DFT results

ordered CaSe0.2S0.8 in #139
functional: DFT (r2SCAN)
volume: 24 Å³ per atom

GdV2O4 (gadolinium vanadium oxide) in #141
functional: DFT (r2SCAN)
largest atomic moment: 6.82 μB
magnetisation: 0.00 T
lead of parallel spins over the best other order: -71 meV per magnetic atom

SrLa2Te4 in I-42d, (100) surface, another cut
functional: DFT (r2SCAN)
remark: may be polar
surface energy: 0.6 J/m²

Mg2HgZnS4 in I-42m
functional: r²SCAN+rVV10
bulk modulus: 66 GPa

Ga2AlPSe3 in #8, (10-1) surface plane
functional: r²SCAN+rVV10
surface energy: 0.7 J/m²

intermetallic PdGa2 in #225, (111) surface plane
functional: DFT (r2SCAN)
surface energy: 0.9 J/m²

RuPS in P213, (110) surface
functional: r²SCAN+rVV10
surface energy: 1.1 J/m²

WIr2 in Pnma
functional: DFT (r2SCAN)
formation energy: -0.4 eV per atom

YCrTeO6 in P-31c
functional: hybrid DFT (HSE06)
volume: 12 Å³ per atom

Fe5Pt4 in I4/mmm
functional: DFT (r2SCAN)
volume: 14 Å³ per atom

kyawthuite (bismuth antimonate) in #15
functional: DFT (r2SCAN)
net magnetic moment: 0.0 μB per atom

SiTeS in #14
functional: hybrid DFT (HSE06)
theoretical band gap: 2.8 eV

Mo2Fe3Si (molybdenum iron silicide) in #194
functional: OFR2
formation energy: -0.2 eV per atom

Cu2HgGeSeS3 in #8, (110) surface plane
functional: DFT (r2SCAN)
surface energy: 0.4 J/m²

intermetallic TaMn2Pt9 in #123, (113) surface plane
functional: DFT (r2SCAN)
surface energy: 1.8 J/m²

IrB3 (iridium boride) in #194, (10-11) surface plane
functional: DFT (r2SCAN)
surface energy: 1.9 J/m²

intermetallic LiOsIr2 in #44
functional: DFT (r2SCAN)
bulk modulus: 265 GPa

Zr5Sn3B (zirconium tin boride) in #193
functional: r²SCAN+rVV10
volume: 20 Å³ per atom

intermetallic Sc4CoNi2 in #166
functional: DFT (r2SCAN)
shear modulus: 43 GPa
Young's modulus: 111 GPa

Li4ZrNbTe2O12 in #1, (001) surface plane
functional: DFT (r2SCAN)
surface energy: 0.6 J/m²

FeCo4 in I4/m
functional: DFT (r2SCAN)
volume: 11 Å³ per atom

β-VTeO4 in P21/c
functional: r²SCAN+U
remark: the magnetic order is undecided
net magnetic moment: 0.2 μB per atom

intermetallic MnFe2Co in #225
functional: DFT (r2SCAN)
formation energy: 0.0 eV per atom

double perovskite Sr2InOsO6
functional: hybrid DFT (HSE06)
largest atomic moment: 1.44 μB
magnetisation: 0.00 T
lead of parallel spins over the best other order: -9 meV per magnetic atom
measured: ordered moment = 1.77 μB (for Os, by neutron diffraction)